Calculated properties

crystal, symmetry, method, V/N [Å³/atom], experimental value
Tl2AgSbTe4, I-42m, r2SCAN+rVV10, 31.9, -
NiTl7OF, P-3m1, r2SCAN meta-GGA, 24.2, -
SrZnCl4, I41/a, DFT (PBE), 26.3, -
Sr2NiTeO6, Fm-3m, r2SCAN meta-GGA, 12.3, Sr2NiTeO6 (C2/m): volume = 12.34 Å³/atom (diffraction)
VOBr, Pmmn, r2SCAN+U+rVV10, 18.0, volume = 17.92 Å³/atom (diffraction)
Sc4Rh7Si6, I4/mmm, r2SCAN meta-GGA, 15.8, -
AlB4O6N, P6_3mc, r2SCAN meta-GGA, 7.5, -
Li5Fe3O8, R-3m, r2SCAN+U, 8.7, -